First-principles data

TiCo2Al [P4/mmm]
functional: DFT-PBEsol
lattice constant a: 2.923 Å
lattice constant c: 5.602 Å

NbSiC₂ [#156]
functional: DFT-r2SCAN
lattice constant a: 3.224 Å
lattice constant c: 10.93 Å

Ru₃Pt [#44]
functional: DFT-r2SCAN
lattice constant a: 2.726 Å
lattice constant b: 8.657 Å
lattice constant c: 4.721 Å

CsHgF3 [P4/mmm], under +2% of biaxial strain in the (001) plane
functional: DFT-PBE
lattice constant a: 4.766 Å
lattice constant c: 4.588 Å

Sb₂STe₂, substitutional zinc on the antimony site (5-fold site) in a sheet, 1 out of 12
functional: DFT-PBE
lattice constant a: 4.127 Å
lattice constant b: 15.22 Å
height between the outermost atoms: 7.193 Å
mean distance from the doped site to its 5 nearest neighbours: 3.182 Å
change in area per atom: 0.500 %

nickel trialuminide [#65], substitutional silicon on the aluminum site (next to 10 Al and 2 Ni), 1 out of 24
functional: DFT-PBEsol
lattice constant a: 5.198 Å
lattice constant b: 7.507 Å
lattice constant c: 2.830 Å
mean distance from the doped site to its 12 nearest neighbours: 2.679 Å
change in volume per atom: -0.628 %

SnSiGe₂ [#160], substitutional bismuth on the tin site, dopant: Bi, 14.3%
functional: DFT-PBE
lattice constant a: 4.192 Å
lattice constant c: 20.73 Å
mean distance from the doped site to its 4 nearest neighbours: 2.759 Å
change in volume per atom: 1.883 %

niobium subcarbide [#164], substitutional nitrogen on the carbon site, dopant: N, 25%
functional: DFT-PBEsol
lattice constant a: 3.109 Å
lattice constant c: 4.911 Å
mean distance from the doped site to its 6 nearest neighbours: 2.170 Å
change in volume per atom: -0.653 %

θ-TaN [P-6m2]
functional: DFT-PBE
lattice constant a: 2.950 Å
lattice constant c: 2.898 Å
measured: a = 2.936, c = 2.885 Å (B_h)

TiTaAl₂ [#10], substitutional tin on the aluminum site (next to 6 Al, 2 Ta and 4 Ti), 1 out of 18
functional: DFT-PBE
lattice constant a: 5.025 Å
lattice constant b: 2.883 Å
lattice constant c: 5.093 Å
mean distance from the doped site to its 12 nearest neighbours: 2.947 Å
change in volume per atom: 1.014 %

FePtNi₆ [#123]
functional: DFT-PBEsol
lattice constant a: 3.551 Å
lattice constant c: 7.062 Å

CdZn5O6 [P3m1], Cl substituting for O (site 4 of 6), 1 in 18
functional: DFT-PBE
lattice constant a: 3.366 Å
lattice constant c: 16.65 Å
mean distance from the doped site to its 4 nearest neighbours: 2.464 Å
change in volume per atom: 3.893 %

Ti₂NbN₃ [#139]
functional: DFT-PBE
lattice constant a: 3.054 Å
lattice constant c: 12.91 Å

delta-molybdenum mononitride [#186], substitutional tungsten on the molybdenum site (site 2 of 2), dopant: W, 12.5%
functional: DFT-PBEsol
lattice constant a: 5.686 Å
lattice constant c: 5.636 Å
mean distance from the doped site to its 6 nearest neighbours: 2.153 Å
change in volume per atom: 0.193 %

LiCuO [#139], substitutional sodium on the lithium site, 1 out of 12
functional: DFT-PBE
lattice constant a: 8.525 Å
lattice constant c: 3.966 Å
mean distance from the doped site to its 4 nearest neighbours: 2.282 Å
change in volume per atom: 2.757 %

Sr₂MgB₂S₆ [#12]
functional: DFT-PBEsol
lattice constant a: 10.97 Å
lattice constant b: 6.310 Å
lattice constant c: 7.375 Å

nickel(II) orthosilicate [#227], substitutional gallium on the silicon site, dopant: Ga, 25%
functional: DFT-PBEsol
lattice constant a: 8.061 Å
mean distance from the doped site to its 4 nearest neighbours: 1.869 Å
change in volume per atom: 1.496 %

WMoS₄, ultrathin sheet, in-plane strain ε_xx = ε_yy = +1%
functional: DFT-PBEsol
lattice constant a: 3.175 Å
lattice constant b: 5.499 Å
height between the outermost atoms: 3.104 Å

Mg2TiGeO6 [R3], Bi substituting for Mg (site 1 of 2), 1 in 8
functional: DFT-PBE
lattice constant a: 5.142 Å
lattice constant c: 14.02 Å
mean distance from the doped site to its 6 nearest neighbours: 2.324 Å
change in volume per atom: 3.923 %

dimagnesium plumbide [#164]
functional: DFT-r2SCAN
lattice constant a: 3.380 Å
lattice constant c: 7.632 Å

Si₆Ge₃CSn₂ [#1], substitutional antimony on the germanium site (next to 1 Ge, 1 Si and 2 Sn), 1 out of 12
functional: DFT-PBEsol
lattice constant a: 6.700 Å
lattice constant b: 6.705 Å
lattice constant c: 6.740 Å
mean distance from the doped site to its 4 nearest neighbours: 2.643 Å
change in volume per atom: 0.967 %

Bi₂Sb₂S₃Te₃ [#8]
functional: r2SCAN+D3(BJ)
lattice constant a: 7.177 Å
lattice constant b: 4.143 Å
lattice constant c: 19.77 Å

InGa3Al2N6 [P-4m2], C substituting for N (site 3 of 3), 16.7% C
functional: DFT-PBEsol
lattice constant a: 3.188 Å
lattice constant c: 14.10 Å
mean distance from the doped site to its 4 nearest neighbours: 2.026 Å
change in volume per atom: 2.300 %

ZrSeS2, Hf substituting for Zr (next to 4 S and 4 Se) in a sheet, 1 in 8
functional: DFT-r2SCAN
lattice constant a: 3.689 Å
lattice constant b: 5.292 Å
height between the outermost atoms: 6.190 Å
mean distance from the doped site to its 8 nearest neighbours: 2.699 Å
change in area per atom: -0.261 %

CaIn₂ [#194]
functional: DFT-PBEsol
lattice constant a: 4.867 Å
lattice constant c: 7.625 Å
measured: a = 4.9, c = 7.75 Å (CaIn2 type)

ilmenite NiTiO3 [R-3], In substituting for Ti, 1 in 8
functional: DFT-PBEsol
lattice constant a: 5.035 Å
lattice constant c: 13.56 Å
mean distance from the doped site to its 6 nearest neighbours: 2.170 Å
change in volume per atom: 1.208 %

YTiSi [P4/nmm]
functional: DFT-PBEsol
lattice constant a: 3.994 Å
lattice constant c: 7.505 Å
measured: a = 4.029 Å (powder X-ray diffraction)

MnBi₂Te₄ [#166]
functional: PBE+D3(BJ)
lattice constant a: 4.279 Å
lattice constant c: 40.39 Å
density: 7.647 g/cm³
mean distance to the nearest neighbour: 2.974 Å
mean spacing of the layers: 13.46 Å
measured: a = 4.314, c = 40.741 Å

orthorhombic palladium disulfide, substitutional chlorine on the sulfur site, 1 out of 16
functional: rVV10
lattice constant a: 5.590 Å
lattice constant b: 5.686 Å
lattice constant c: 7.471 Å
mean distance from the doped site to its 3 nearest neighbours: 2.587 Å
change in volume per atom: -0.411 %

ZnCdO₂ [#115]
functional: DFT-PBEsol
lattice constant a: 3.364 Å
lattice constant c: 4.909 Å

ZrPtSi [Pnma], Ir substituting for Pt, 12.5% Ir
functional: DFT-PBEsol
lattice constant a: 6.574 Å
lattice constant b: 3.888 Å
lattice constant c: 7.526 Å
mean distance from the doped site to its 4 nearest neighbours: 2.459 Å
change in volume per atom: -0.240 %

Ba2HfZrO6 [P4/mmm]
functional: DFT-r2SCAN
lattice constant a: 4.184 Å
lattice constant c: 8.371 Å